formula; space group; system; method; remark; result; expt.
wurtz-stannite AgCd₂GaS₄; -; uniaxially strained by -3.6% along [001]; r2SCAN; -; volume 23.2 Å³ per atom; unstrained AgCd2GaS4 (Pmn21): volume 23.30 Å³/atom (293 K, diffraction)
CdZr₃S; Cmcm; -; PBEsol; without LO-TO splitting; highest Γ-point phonon frequency 439 cm^-1; -
Mg₄Sn₂STe₅; P3m1; -; PET-MAD-S 1.6 (machine-learned potential); -; volume 27.0 Å³ per atom; -
cubic BaNbO₃; -; under an applied pressure of 2 GPa; PET-OMAD-S (machine-learned potential); -; "G_VRH 93.50 GPa; polycrystalline Young's modulus (Hill) 240.2 GPa; C11 351.8 GPa; C12 102.6 GPa; C44 77.05 GPa; Poisson's ratio (Voigt–Reuss–Hill average) 0.284"; -